Formula; Space group; System; Functional; V/N [Å^3/atom]; expt.
VRu3; R-3m; -; r²SCAN; 13.5; -
La3CoSi5; R32; -; revTPSS; 20.6; -
RbGaSe₃; #148; -; r2SCAN+rVV10; 30.6; -
CsNi₁₆Al₁₀Te₂; #123; -; GGA-PBEsol; 13.8; -
SrCuZnGaSe2S2; P31; -; r²SCAN; 22.9; -
CaIn₂S₄; #62; -; r2SCAN+rVV10; 24.6; CaIn2S4 (Fd-3m): volume 22.33 Å³/atom (diffraction)
ScNbRu₂; #216; -; r²SCAN; 15.9; -
KTi6O4N4; P21/m; -; r²SCAN; 11.6; -
SrRh₆SbAs₃; #187; -; DFT-LDA; 15.9; -
ZrAu₂; #139; NM calculation; r²SCAN; 18.7; -
LaLuO3; R-3; -; HSE; 16.1; -
ScTiSb; #62; -; r2SCAN+rVV10; 21.0; -
YAP (YAlO₃); -; -; r²SCAN; 10.2; YAlO3 (P63/mmc): volume 12.34 Å³/atom (diffraction)
CsNaPdTe₂; #44; -; r2SCAN+rVV10; 34.3; -
GdY₇Si₈O₂₈; #1; -; PBE0; 12.9; -
SiO₂; #5; -; r2SCAN+rVV10; 17.4; SiO2 (P3221): volume 12.58 Å³/atom (298 K, diffraction)
CsSc₉Se₁₂; #157; -; GGA-PBEsol; 25.8; -
HgCo₁₂Si₁₆O₄₁Cl₈; #8; -; r2SCAN+U+rVV10; 13.3; -
Y10Rh3Pd27; I4/m; -; r²SCAN; 17.1; -
GdGe39PSe8S31; P1; -; r²SCAN; 22.8; -
Ba₂Cu₂HfTe₅; #12; -; r²SCAN; 30.6; -
scheelite-type HfGeO₄; -; -; SCAN; 10.3; volume 10.34 Å³/atom (diffraction)
Cs₄Na₂Li₂Cu₂Ga₂Se₅S₃; #5; -; HSEsol; 25.9; -
GeSiS₃; #1; -; r²SCAN; 26.0; -